DFT results

1. calcium indium aluminum chloride CaInAlCl$_{6}$ (No. 149): GGA-PBEsol V/N 28.4 Å3/atom
2. YScHf2Ag2 (P-1): PET-MAD-S 1.6 (machine-learned potential) V/N 22.0 Å3/atom
3. ordered BiSeBr$_{0.5}$Cl$_{0.5}$ (No. 6): r2SCAN+D3(BJ) V/N 31.1 Å3/atom
4. chalcopyrite InLiS$_{2}$ (No. 122): r2SCAN+rVV10 V/N 22.5 Å3/atom [experiment: InLiS2 (Pna21): volume = 22.43 Å³/atom (diffraction)]